Within AM05, Sr(NO3)2 (space group Pa-3) is found to have an a-axis length of 7.853 Å. When it is measured, a = 7.83 Å (G2_1 type, cubic).
Within DFT-HSE06, alpha-calcium hydride is found to have an a-axis length of 5.894 Å and a length of lattice vector b of 3.565 Å. When CaH2 (Pnma) is measured, a = 5.925, b = 3.581, c = 6.776 Å (diffraction, on the paper's own axes).
Within r2SCAN+rVV10, orthorhombic CsTmZnTe₃ (space group No. 63) is found to have an a-axis length of 4.346 Å, a length of lattice vector b of 16.742 Å and a c lattice constant of 11.509 Å. Measurements on it find a = 4.347, b = 16.712, c = 11.516 Å (153 K, diffraction, on the paper's own axes).
fluorite-type lutetium dihydride was studied in rVV10, where its a-axis length equals 5.040 Å. As measured, it has a = 5.033 Å (cubic fluorite-type, powder).